| Crystal | Space group | System | Functional | Result | observed |
|---|---|---|---|---|---|
| CuBSSe | Cc | at 8 GPa | HSE06 hybrid DFT | unit-cell edge length a 7.175 Å; cell length b 7.172 Å; cell length c 5.690 Å; ρ 5.308 g/cm^3; mean nearest-neighbour distance 2.016 Å; minimum first-shell distance around Se 2.036 Å | - |
| AlIn7Sb8 | Pmm2 | - | DFT (PBEsol) | unit-cell edge length a 5.588 Å; cell length b 5.891 Å; cell length c 12.74 Å; ρ 7.144 g/cm^3; mean nearest-neighbour distance 2.986 Å | - |
| GaInS3 | P6_1 | under uniaxial strain of -4.5% in the [0001] direction | HSE06 hybrid DFT | unit-cell edge length a 6.885 Å; cell length c 17.32 Å; ρ 3.934 g/cm^3; mean nearest-neighbour distance 2.315 Å; minimum first-shell distance around Ga 2.256 Å; longest Ga bond length in the first coordination shell 2.295 Å | unstrained GaInS3 (hexagonal, P65): a = 6.6, c = 17.9 Å (single crystal, 100 K, single-crystal X-ray diffraction) |
| Ge2Ga2Te5 | P-3m1 | -0.5% biaxial strain parallel to (0001) | r2SCAN+rVV10 | unit-cell edge length a 4.063 Å; cell length c 16.84 Å; ρ 6.364 g/cm^3; mean nearest-neighbour distance 2.809 Å; minimum first-shell distance around Ge 2.876 Å; longest Ge bond length in the first coordination shell 2.944 Å | - |
| Hg4STe3 | P-43m | - | r2SCAN meta-GGA | unit-cell edge length a 6.421 Å; ρ 7.634 g/cm^3; mean nearest-neighbour distance 2.706 Å | - |
| MgSn2Pb2S5 | R3m | at 2 GPa | r2SCAN meta-GGA | unit-cell edge length a 4.017 Å; cell length c 50.04 Å; ρ 5.960 g/cm^3; mean nearest-neighbour distance 2.818 Å; minimum first-shell distance around S 2.671 Å; longest S bond length in the first coordination shell 2.969 Å | - |
| Ti2WZr2C5 | R-3m | at 12 GPa | r2SCAN meta-GGA | unit-cell edge length a 3.128 Å; cell length c 76.71 Å; ρ 8.001 g/cm^3; mean nearest-neighbour distance 2.189 Å; minimum first-shell distance around W 2.167 Å; longest W bond length in the first coordination shell 2.175 Å | - |
| rock-salt HgSe | - | relaxed from the rocksalt structure | r2SCAN meta-GGA | unit-cell edge length a 5.738 Å; ρ 9.831 g/cm^3; mean nearest-neighbour distance 2.869 Å; shortest Hg nearest-neighbor distance 2.869 Å | HgSe (sphalerite, F-43m): density 8.25 g/cm³ |
| InGaPAs | Pmm2 | - | HSE06 hybrid DFT | unit-cell edge length a 4.074 Å; cell length b 4.082 Å; cell length c 17.45 Å; ρ 4.985 g/cm^3; mean nearest-neighbour distance 2.468 Å; minimum first-shell distance around In 2.541 Å | - |
| TaTiVGe3 | Imm2 | at 5 GPa | r2SCAN meta-GGA | unit-cell edge length a 3.601 Å; cell length b 5.091 Å; cell length c 10.72 Å; ρ 8.412 g/cm^3; mean nearest-neighbour distance 2.509 Å; minimum first-shell distance around Ge 2.462 Å | - |
| Pt10SeS7 | P1 | - | r2SCAN meta-GGA | unit-cell edge length a 4.501 Å; cell length b 6.457 Å; cell length c 10.80 Å; ρ 12.16 g/cm^3; mean nearest-neighbour distance 2.359 Å | - |
| AlIr3 | I4/mcm | +1% biaxial strain parallel to (001) | r2SCAN meta-GGA | unit-cell edge length a 5.298 Å; cell length c 8.107 Å; ρ 17.62 g/cm^3; mean nearest-neighbour distance 2.539 Å; minimum first-shell distance around Ir 2.502 Å; longest Ir bond length in the first coordination shell 3.050 Å | - |
| NiYGe2 | Cmcm | - | r2SCAN meta-GGA | unit-cell edge length a 4.102 Å; cell length b 16.69 Å; cell length c 4.106 Å; ρ 6.919 g/cm^3; mean nearest-neighbour distance 2.508 Å | - |
| SnCdCu2Se4 | Pmm2 | - | r2SCAN meta-GGA | unit-cell edge length a 4.165 Å; cell length b 8.271 Å; cell length c 5.740 Å; ρ 5.660 g/cm^3; mean nearest-neighbour distance 2.454 Å; minimum first-shell distance around Se 2.392 Å | SnCdCu2Se4 (tetragonal, I-42m): density 5.77 g/cm³ |
| Cu2AgCo9 | P-1 | - | DFT (PBEsol) | unit-cell edge length a 4.340 Å; cell length b 6.641 Å; cell length c 9.668 Å; ρ 9.537 g/cm^3; mean nearest-neighbour distance 2.431 Å; minimum first-shell distance around Ag 2.537 Å | - |
| PtCo6Rh | P-6m2 | - | r2SCAN meta-GGA | unit-cell edge length a 5.167 Å; cell length c 4.088 Å; ρ 11.45 g/cm^3; mean nearest-neighbour distance 2.489 Å | - |
| Zn2MgCl6 | C2/m | - | r2SCAN+rVV10 | unit-cell edge length a 15.52 Å; cell length b 3.565 Å; cell length c 7.131 Å; ρ 3.181 g/cm^3; mean nearest-neighbour distance 2.458 Å; β (conventional cell) 103.3 ° | - |
| AuCuLaGe2 | I-4m2 | - | r2SCAN meta-GGA | unit-cell edge length a 4.317 Å; cell length c 10.48 Å; ρ 9.260 g/cm^3; mean nearest-neighbour distance 2.681 Å | - |
| VSe | Cmcm | - | DFT (PBEsol) | unit-cell edge length a 3.785 Å; cell length b 5.970 Å; cell length c 5.942 Å; ρ 6.425 g/cm^3; mean nearest-neighbour distance 2.555 Å | - |
| body-centered cubic V | - | under uniaxial strain of +1.5% in the [111] direction | r2SCAN meta-GGA | unit-cell edge length a 2.985 Å; ρ 6.364 g/cm^3; mean nearest-neighbour distance 2.572 Å; minimum first-shell distance around V 2.572 Å; longest V bond length in the first coordination shell 2.622 Å; avg. transverse strain ε_T -0.685 % | unstrained V (bcc, Im-3m): density 6110 kg/m³, or 6.11 g/cm³ (292 K); unstrained V (cubic, Im-3m): a = 3.02 Å |
| Ir6MoNb | P-6m2 | under uniaxial strain of +1.6% in the [1-100] direction | r2SCAN meta-GGA | unit-cell edge length a 5.595 Å; cell length c 4.408 Å; ρ 18.84 g/cm^3; mean nearest-neighbour distance 2.717 Å; minimum first-shell distance around Ir 2.703 Å; longest Ir bond length in the first coordination shell 2.857 Å | - |
| C6H6IP | P2_1/m | under uniaxial strain of -1.6% in the [010] direction | HSE06+D3 | unit-cell edge length a 7.222 Å; cell length b 6.918 Å; cell length c 7.778 Å; ρ 2.022 g/cm^3; mean nearest-neighbour distance 1.247 Å; minimum first-shell distance around P 1.717 Å | - |
| HfSiO4 | I41/amd | -1% biaxial strain in the (001) plane | HSE06 hybrid DFT | unit-cell edge length a 6.494 Å; cell length c 5.985 Å; ρ 7.121 g/cm^3; mean nearest-neighbour distance 1.696 Å; minimum first-shell distance around Hf 2.085 Å; longest Hf bond length in the first coordination shell 2.259 Å | unstrained HfSiO4 (I41/amd): a = 6.581, c = 5.967 Å; unstrained HfSiO4 (hafnon, I41/amd): density 6.97 g/cm³ (calculated from X-ray cell, synthetic) |
| SO2 | Aea2 | at 0.5 GPa | HSE06+D3 | unit-cell edge length a 5.997 Å; cell length b 5.855 Å; cell length c 6.110 Å; ρ 1.983 g/cm^3; mean nearest-neighbour distance 1.423 Å; minimum first-shell distance around S 1.423 Å | SO2 (Aea2): a = 6.07, b = 5.94, c = 6.14 Å (143 K, diffraction, on the paper's own axes); SO2 (phase not stated) at ambient pressure: density 1.9 g/cm³ |
| TaNb2MoS8 | P-6m2 | - | r2SCAN+D3(BJ) | unit-cell edge length a 3.287 Å; cell length c 24.45 Å; ρ 5.220 g/cm^3; mean nearest-neighbour distance 2.452 Å; minimum first-shell distance around Mo 2.429 Å; longest Mo bond length in the first coordination shell 2.429 Å | - |
| Sn3TiSSe7 | P3m1 | - | r2SCAN+D3(BJ) | unit-cell edge length a 3.743 Å; cell length c 24.57 Å; ρ 5.507 g/cm^3; mean nearest-neighbour distance 2.650 Å; minimum first-shell distance around Sn 2.598 Å; longest Sn bond length in the first coordination shell 2.690 Å | - |
| YZrNO2 | I212121 | at 8 GPa | HSE06 hybrid DFT | unit-cell edge length a 5.594 Å; cell length b 5.690 Å; cell length c 7.977 Å; ρ 5.916 g/cm^3; mean nearest-neighbour distance 2.116 Å | - |
| Al4Cu2Co | C2/m | - | r2SCAN meta-GGA | unit-cell edge length a 8.335 Å; cell length b 2.774 Å; cell length c 8.011 Å; ρ 5.277 g/cm^3; mean nearest-neighbour distance 2.526 Å; β (conventional cell) 93.11 ° | - |
| α-Zn3P2 | P42/nmc | +1.2% uniaxial strain along [001] | r2SCAN meta-GGA | unit-cell edge length a 8.005 Å; cell length c 11.45 Å; ρ 4.672 g/cm^3; mean nearest-neighbour distance 2.343 Å; minimum first-shell distance around P 2.314 Å; longest P bond length in the first coordination shell 2.599 Å | unstrained Zn3P2 (tetragonal D5_9 type, P42/nmc): density 4.55 g/cm³; unstrained Zn3P2 (tetragonal, P42/nmc): a = 8.1, c = 11.45 Å |
| C3H8ClNO4 | P2_1/c | - | HSE06+D3 | unit-cell edge length a 8.025 Å; cell length b 8.086 Å; cell length c 9.671 Å; ρ 1.692 g/cm^3; mean nearest-neighbour distance 1.170 Å; β (conventional cell) 99.65 ° | a = 8.1, b = 8.269, c = 9.997 Å (single crystal, 293 K, single-crystal X-ray diffraction, on the paper's own axes) |
| C30H18 | P2_1/c | - | HSE06+D3 | unit-cell edge length a 9.289 Å; cell length b 15.23 Å; cell length c 6.480 Å; ρ 1.396 g/cm^3; mean nearest-neighbour distance 1.160 Å; β (conventional cell) 100.7 ° | a = 9.315, b = 14.983, c = 6.506 Å (single crystal, 100 K, single-crystal diffraction, on the paper's own axes) |
| NbCrF6 | P4/mmm | FM ordering | r2SCAN meta-GGA | unit-cell edge length a 4.005 Å; cell length c 7.929 Å; ρ 3.380 g/cm^3; mean nearest-neighbour distance 1.980 Å | - |